Simulation summary

* Ni<sub>4</sub>MnCu<sub>3</sub> (space group I4/mmm, No. 139), +0.5% (001) biaxial strain: GGA-PBE lattice constant a 5.153 Å, lattice constant c 6.965 Å, density 8.626 g/cm³, mean distance to the nearest neighbour 2.520 Å, shortest distance from Mn to its first shell of neighbours 2.520 Å, longest distance from Mn to its first shell of neighbours 2.577 Å
* In<sub>2</sub>SbAlN<sub>4</sub> (space group I-4, No. 82): r²SCAN volume 14.9 Å³ per atom
* ordered Mg<sub>0.25</sub>Zn<sub>0.75</sub>O (space group Amm2, No. 38), [100] axis strained uniaxially by -1%: GGA-PBEsol calculated smallest direct gap 1.191 eV [measured: Mg0.25Zn0.75O (alloy, P63mc): band gap 3.83 eV (film, optical absorption)]
* ordered InP<sub>0.5</sub>As<sub>0.5</sub> (space group P-4m2, No. 115), at p = 4 GPa: SevenNet-l3i5 (machine-learned potential) volume 26.3 Å³ per atom
* InGaO<sub>3</sub> (space group R32, No. 155): GGA-PBEsol calculated smallest direct gap 1.776 eV [measured: InGaO3 (β-Ga2O3 type, C2/m): band gap 3.3 eV (approximate)]
* D019 Ti3Ga (space group P63/mmc), +1.5% shear strain between [11-20] and [0001]: LDA calculated band gap 0.00 eV
* TaTiS2Se2 (space group C2/m), +1.5% biaxial strain in the (100) plane: PBE+D3(BJ) longest distance from Ta to its first shell of neighbours 2.582 Å, strain normal to the (100) plane -0.596 %
* tetragonal Pb2HfNbO6 (space group P4/mmm), at 9 GPa: r²SCAN calculated band gap 0.00 eV
* CuCrF<sub>4</sub> (space group I4<sub>1</sub>md, No. 109): PBE+U volume 12.5 Å³ per atom
* RuAl2 (space group I4/mmm), at 15 GPa: TPSS (remark: without LO-TO splitting) top optical phonon 489 cm⁻¹
* w-aluminium nitride, +2.4% (0001) biaxial strain: GGA-PBEsol lattice constant a 3.189 Å, lattice constant c 4.905 Å, density 3.152 g/cm³, mean distance to the nearest neighbour 1.910 Å, shortest distance from Al to its first shell of neighbours 1.910 Å, longest distance from Al to its first shell of neighbours 1.919 Å [measured: unstrained AlN (cph, P63mc): a = 3.11, c = 4.965 Å; unstrained AlN (point group 6mm, P63mc): density 3.26 g/cm³]
* rhombohedral elemental antimony (space group R-3m, No. 166), [11-20] axis strained uniaxially by +1%: GGA-PBE (remark: without LO-TO splitting) top optical phonon 150 cm⁻¹ [measured: unstrained Sb (R-3m): highest zone-centre phonon 155.8 cm⁻¹ (single crystal, 7 K, femtosecond pump-probe reflectivity)]